First-principles data

MS1 gives Rb2K2HClBr2 in P2/m (remark: doubtful: it includes the strain energy of another functional's geometry) an energy relative to the composition-weighted average of K4HClBr2 and Rb4HClBr2 in their P2/m forms of 10.14 meV atom⁻¹.
rev-vdW-DF2 gives a (100)-oriented WTaN surface in P4/nmm (6.1 Å film) a work function φ of 4.07 eV.
AM05 predicts that a (110) thin film of ZnAu2Mn (about 9 Å thick, with Pd for the outermost Au) has a density of electronic states g(E) within roughly 0.2 eV on either side of the Fermi level of 0.498 states/eV per atom, an electron spin polarization in an energy window around EF of -24.70 % and a maximum local spin moment of 4.181 μ_B.
DFT-r2SCAN predicts that a (001) thin film of Pt4Ti (about 14 Å thick (on the ordered crystal's own axes), with Ir for the outermost Pt) has a work function φ of 4.77 eV.
HSEsol gives AlSb in P4_2/mnm a calculated Eg of 1.27 eV. When AlSb (F-43m) is measured, the band gap is 1.58 eV (indirect).
DFT-PBEsol gives Ni3Co3ZrSi6 in Cmm2 a mean atomic volume of 11.9 Å3/atom.
DFT-r2SCAN gives ordered MgS0.2Te0.6Se0.2 in Cm an enthalpy of formation of -1.23 eV/atom.
DFT-r2SCAN predicts that a (100)-oriented Ga2Ni2Ba surface in I4/mmm (8.3 Å film) has a mean nearest-neighbour distance of 2.579 Å, a film thickness (nucleus to nucleus) of 6.486 Å and a shortest interatomic contact of 2.389 Å.
DFT-r2SCAN gives a (010)-oriented ordered In0.2Al0.8P0.2As0.8 surface in Cm (8.1 Å film) a calculated Eg (direct) of 1.793 eV.
DFT (LDA) gives Cr on the In site (site 1 of 2) in epsilon-InSe (25% Cr) a calculated highest occupied to lowest unoccupied eigenvalue gap of 0.000 eV.
DFT-PBEsol gives NbCrP in P-62m an incompressibility of 251 GPa.
SOGGA predicts that F on the O site (next to 2 Hf and 1 Nb) in NbHfO4 in P-42_1m (1 in 16) (remark: doubtful: it includes the strain energy of another functional's geometry) has a substitution energy of 0.72 eV.
DFT-r2SCAN gives a (100)-oriented IrCs2Cl4Br2 surface in I4/mmm (11.1 Å film) an E_surf of 0.13 J/m2.
PBEsol+DMFT gives Co3Fe2Sb4 in Cm a long-time d-shell moment in the paramagnet (maximum over sites) of 2.210 μ_B and a max. d-shell μ_inst of 2.525 μ_B.
DFT-r2SCAN gives WNb2S4Se2 in Cm (remark: doubtful: it includes the strain energy of another functional's geometry) an enthalpy of formation of -1.02 eV/atom.
DFT-r2SCAN gives Ga substituting for Ge (site 4 of 4) in SnGe2Te3 in Cm (1 in 12) a substitution energy of -0.21 eV.
DFT-HSE06 predicts that neutral interstitial Ti in In2FeTi6 in P-62m (27-atom cell) has a density of electronic states g(E) within roughly 0.4 eV on either side of the Fermi level of 0.703 states/eV per atom.
DFT-r2SCAN gives Sn2Ca4S3O5 in Pm an enthalpy of formation of -2.20 eV/atom.
DFT-r2SCAN predicts that the (010) surface of SrAuIn in Pnma (9.5 Å film) has a work function φ of 3.30 eV.
mBEEF gives Mo substituting for Nb in ScNbO4 in Pnc2 (1 in 4) a calculated largest energy gap near the Fermi level of 2.082 eV and a calculated highest occupied to lowest unoccupied eigenvalue gap of 0.745 eV. When undoped ScNbO4 (monoclinic wolframite-type, P2/c) is measured, the band gap is 4.8 eV (powder, UV-vis diffuse reflectance).
PET-OMAD-S (machine-learned potential) predicts that WV3TiTa in R3m has an energy relative to the composition-weighted average of Ta2V3W and Ti2V3W in their R-3m forms of 1.101 meV atom⁻¹.
r2SCAN+SOC predicts that N substituting for P in Ba4P2S in I41/amd (1 in 8) (remark: doubtful: it includes the strain energy of another functional's geometry) has a substitution energy of 1.97 eV.
DFT-PBEsol gives a (010)-oriented BiIn4 surface in C2/m (4.7 Å film) a density of electronic states g(E) within roughly 0.2 eV on either side of the Fermi level of 0.373 states/eV per atom.
r2SCAN+rVV10 gives a neutral Au monovacancy (site 7 of 7) in Au14MnGe in Amm2 (32-atom cell, from the pure elements) (remark: doubtful: it includes the strain energy of another functional's geometry) an energy of formation of 0.61 eV.